With PBE, we obtain for TiLiO2 (#141) a lattice parameter a of 4.068 Å, a lattice parameter c of 8.500 Å, a crystal density of 4.099 g/cm3, a mean NN distance of 2.034 Å and a minimum interatomic distance of 2.034 Å. Experiment gives TiLiO2 (Fm-3m) a density of 3.8 g/cm³ (powder, cubic, disordered Li and Ti). Calculations on the (100) In3AsSb2 surface (#119) (film thickness 6.9 Å) with HSE03 yield an ionisation energy of 4.90 eV. Calculations on a neutral vacancy on the S sublattice (V_S) (next to 2 Nb and 1 W) in a sheet of W2NbS6 (calculated in a cell of 27 atoms) with GFN1-xTB (tight binding) yield a mean density of states in a window of roughly ±0.4 eV centred on E_F of 0.446 states/eV per atom. Calculations on BiSbS3 (C2/m) with PET-OMAD-S+D3(BJ) (machine-learned potential) yield an E_form of -0.44 eV/atom. With r²SCAN+rVV10, we obtain for GeBiSbTe4 (#160) a theoretical E_gap of 0.38 eV. When GeBiSbTe4 (trigonal, R-3m) is measured, the band gap is 0.2 eV. With PBEsol, we obtain for a (0001)-cut slab of Rh3Si2 (thickness ≈ 10 Å, Co substituted for the outermost Rh) a theoretical E_gap of 0.00 eV. Calculations on the (11-20) IrLi surface (#187) (film thickness 6.6 Å) with SevenNet-l3i5 (machine-learned potential) yield an E_surf of 2.02 J/m². With HSE06@PBE, we obtain for the (010) orthorhombic MgSiN2 surface (film thickness 6.5 Å) a theoretical lowest direct band-gap energy E_dir of 4.348 eV. As measured, MgSiN2 (Pna21) has a smallest direct gap of 6.35 eV (film, optical transmittance). Calculations on the (001) surface of rock-salt TiN (Fm-3m) (19.1 Å film) with PBE yield a mean density of states in a window of roughly ±0.2 eV centred on E_F of 0.417 states/eV per atom. Calculations on the (100) NbTaN2 surface (#38) (film thickness 13.3 Å) with PW91 yield a theoretical E_gap of 0.00 eV. With PBEsol, we obtain for the (11-20) VAlC2 surface (#160) (film thickness 4.9 Å) an ionisation energy of 4.06 eV. With PET-OMat-S (machine-learned potential), we obtain for NiMgO2 (#166) a V/N of 9.5 Å^3/atom. With PBEsol, we obtain for zinc-blende SiGe (F-43m) a crystal density of 3.897 g/cm3, a mean NN distance of 2.407 Å, a mean interatomic distance between germanium and its 4 nearest neighbouring atoms of 2.407 Å and a mean interatomic distance between silicon and its 4 nearest neighbouring atoms of 2.407 Å. With LDA, we obtain for a (110)-cut slab of Nb (thickness: approx. 9 Å) a mean density of states in a window of roughly ±0.2 eV centred on E_F of 1.330 states/eV per atom. Calculations on a neutral Sn interstitial (Sn_i) in SnZrHfS6 (#156) (36-site supercell, all Δμ = 0 relative to the elemental phases) with PBE+D3(BJ) yield a defect formation energy of 0.86 eV. With r²SCAN, we obtain for the (010) W2Si3Ge surface (#38) (film thickness 6.9 Å) a work function φ of 4.33 eV. With SevenNet-l3i5 (machine-learned potential), we obtain for SnGe2W3O15 (#8) a Debye temperature from elastic wave velocities of 448.2 K. With PBE, we obtain for Ga2AlTl3Zn3O12 (#8) an average electron effective mass of 0.15 mₑ. With PET-OMat-S (machine-learned potential), we obtain for the (010) CoZrH3 surface (#63) (film thickness 10.3 Å) an E_surf of 1.82 J/m². With PBE+D3(BJ), we obtain for CdCs2ClF3 (#71) a V/N of 25.0 Å^3/atom. With PBEsol, we obtain for the (11-20) surface of InGaN2 (P3m1) (8.4 Å film) an E_surf of 1.39 J/m². Calculations on the (11-20) Zn2CaP2 surface (#164) (film thickness 6.0 Å) with r²SCAN yield an E_surf of 0.91 J/m². Calculations on Sc substituting for Nb in NbSF2 (P4/mmm) (1 in 8) with RPBE (remark: doubtful) yield a mean density of states in a window of roughly ±0.4 eV centred on E_F of 0.393 states/eV per atom. Calculations on Ga4PN3 (#215) with optB88-vdW yield an E_form of -0.44 eV/atom.